Simulation summary

[DFT (PBEsol)] IrLaSr in Cmcm, #63: volume = 32 Å³/atom
[DFT (PBEsol)] Zn2TiSi in C2/m, #12: volume = 14 Å³/atom
[r2SCAN+D3(BJ)+SOC] WTiS2Se2 in P-3m1, #164, at p = 6 GPa: volume = 18 Å³/atom
[hybrid DFT (HSE06)] TiCoCuIn in F-43m: volume = 14 Å³/atom
[r2SCAN+rVV10] InAlSe2Te in Cm: volume = 26 Å³/atom
[DFT (PBEsol)] InCuCl4 in I-4, #82: volume = 27 Å³/atom
[PBE0] InGa2Sc2N5 in Immm, #71: volume = 11 Å³/atom
[DFT (r2SCAN)] GeSiC in P3m1, at 1.5 GPa: volume = 14 Å³/atom
[DFT (r2SCAN)] Y3As2Bi in P-3m1, -0.8% biaxial strain in the (0001) plane: volume = 27 Å³/atom
[rMS-RPBEl] Pd2ZrSr in P4/mmm, #123: volume = 22 Å³/atom
[MACE-MPA-0 (machine-learned potential)] GaCuSr in P4/nmm, #129: volume = 25 Å³/atom
[rVV10] ordered Cd0.25Hg0.75O in Pm, #6, under biaxial strain of -2% in the (010) plane: volume = 16 Å³/atom
[DFT (PBEsol)] AlPtHf in P6_3/mmc, #194: volume = 17 Å³/atom
[hybrid DFT (HSE06)] Sn4Ga2Pt2SrBa in Amm2, #38: volume = 25 Å³/atom
[DFT (r2SCAN)] AgLiSe in Cmme, #67: volume = 22 Å³/atom
[DFT (PBEsol)] chalcopyrite TlCuTe2, under biaxial strain of -1% in the (001) plane: volume = 30 Å³/atom
[HSE06+D3] orthorhombic antimony(III) sulfide: volume = 25 Å³/atom; vs experimental value: volume 24.37 Å³/atom (diffraction)
[DFT (PBEsol)] Co2YSiAs in I4mm, #107: volume = 15 Å³/atom
[SG4] rock-salt HfC in Fm-3m, +3% biaxial strain in the (111) plane: volume = 13 Å³/atom
[PET-OMat-S (machine-learned potential)] CoTe5 in P2/m, #10, at p = 2 GPa (remark: doubtful): volume = 28 Å³/atom
[optB88-vdW] Cs2LiLuCl6 in Fm-3m: volume = 28 Å³/atom
[OFR2] YNa3O3 in Pm-3m, #221: volume = 14 Å³/atom
[optB88-vdW] Cu2RhPt in Cmmm, #65: volume = 14 Å³/atom
[PET-OMAD-S (machine-learned potential)] AlO in I4/mmm: volume = 13 Å³/atom
[DFT (LDA)] CsICl6 in R-3m: volume = 28 Å³/atom
[EAM (force field)] Ni4PtZr in F-43m, #216, at p = 2.5 GPa: volume = 13 Å³/atom
[SG4] ZnTe in F-43m: volume = 28 Å³/atom; vs experimental value: volume 28.22 Å³/atom (diffraction)
[SG4] RhMo3 in Immm, #71: volume = 15 Å³/atom
[DFT (PBEsol)] Rh2Ta in Cmcm, #63: volume = 15 Å³/atom
[r2SCAN+rVV10] Na2K4AsSb in P-6m2, #187: volume = 34 Å³/atom
[PET-OMat-S (machine-learned potential)] AgScTe2 in P-42_1m, #113: volume = 27 Å³/atom
[DFT (r2SCAN)] HgS (mercuric sulfide) in P6_3mc, #186: volume = 26 Å³/atom; vs experimental value: HgS (F-43m): volume 25.05 Å³/atom (diffraction)